We ran rev-vdW-DF2 on ordered MoS$_{1.5}$Se$_{0.5}$ in P3m1, #156 (uniaxial [1-100] strain of -1.5%) and found that its calculated bandgap is 0.79 eV. In experiments on MoS1.5Se0.5 (alloy, P63/mmc), the optical gap is 1.79 eV (1 layer, photoluminescence).
When CuGaS$_{2}$ in P6$_{3}$/mmc, #194 is calculated with PBE, the harmonic mean of the directional hole effective masses is 0.654 m₀. In experiments on CuGaS2 (phase not stated), the hole mass is 0.69 m_e (average).
We ran PBEsol on La$_{2}$NiSiSe$_{6}$ in P4/mmm, #123 (at p = 5 GPa) and found that its volume is 20.7 Å^3/atom.
We ran HSE06@PBE on LiAlW2O8 in P2 and found that its calculated smallest valence-to-conduction band gap at the same k-point is 4.980 eV.
When hexagonal GaN (uniaxial [0001] strain of -0.5%) is calculated with PBEsol, the E$_{strain}$ is 0.424 meV atom⁻¹.
When wurtzite ZnO in P6$_{3}$mc, #186 (strained +5.4% in shear between [1-100] and [0001]) is calculated with PBE0@PBE, the calculated bandgap is 3.11 eV. In experiments on unstrained ZnO (wurtzite, P63mc), the band gap is 3.2 eV.
When CaHfAl$_{5}$Sb$_{5}$ in Cm, #8 ((010)-plane biaxial strain: +1%) is calculated with PBEsol, the electronic density of states near the Fermi level (within about 0.4 eV) is 0.433 states/eV per atom, the E$_{strain}$ is 0.876 meV atom⁻¹ and the average in-plane normal stress (+ tensile, − compressive) is 0.716 GPa.
When Ta$_{2}$O$_{5}$ in Pbam, #55 is calculated with SevenNet-0+D3(BJ) (machine-learned potential) (remark: doubtful: it relaxed to a cell whose proportions differ from the given one's by over 8%), the energy relative to the I4/mmm phase is -53.52 meV atom⁻¹.
We ran PBEsol on Li4AsH in I41/a (remark: doubtful) and found that its static relative permittivity is 25.0.
We ran PBE on Ba$_{2}$LaNbO$_{6}$ in C2/m, #12 and found that its length of lattice vector a is 10.60 Å, its cell parameter along the b axis is 6.136 Å, its unit-cell parameter c is 6.203 Å, its ρ is 6.062 g/cc, its mean nearest-neighbor separation is 2.197 Å and its conventional unit cell angle β is 125.1 degrees.
We ran PBEsol on rock-salt LiCl ((001)-plane biaxial strain: +1%) and found that its volume is 16.5 Å^3/atom. Measurements on unstrained LiCl (Fm-3m) find a volume of 17.00 Å³/atom (diffraction).
When Pd2GeSi in P21 is calculated with PBE, the electronic density of states near the Fermi level (within about 0.2 eV) is 0.308 states/eV per atom.
We ran rSCAN on PbCdSe$_{2}$ in R3m, #160 (remark: doubtful: it includes the strain energy of another functional's geometry) and found that its formation energy per atom is -0.55 eV atom⁻¹.
When zinc-blende ZnTe is calculated with GW (G0W0@PBE), the calculated bandgap is 1.95 eV. When it is measured, the band gap is 2.39 eV (2 K).
We ran rev-vdW-DF2 on Ni$_{2}$MnGa in Fm-3m, #225 and found that its electronic density of states near the Fermi level (within about 0.2 eV) is 0.678 states/eV per atom, its ⟨v$_{F}$⟩ is 4.186 10⁵ m/s, its spin polarisation near the Fermi level is -31.23 % and its highest spin moment of any atom is 3.237 μB. Measurements on Ni2MnGa (Fm-3m) find an ordered moment of 2.74 μB (L2_1, for Mn, extrapolated to 0 K, polarised neutron scattering).
We ran PBE on cubic InAs in F-43m, #216 (uniaxial [111] strain of -0.75%) and found that its volume is 29.5 Å^3/atom. In experiments on unstrained InAs (F-43m), the volume is 27.79 Å³/atom (diffraction).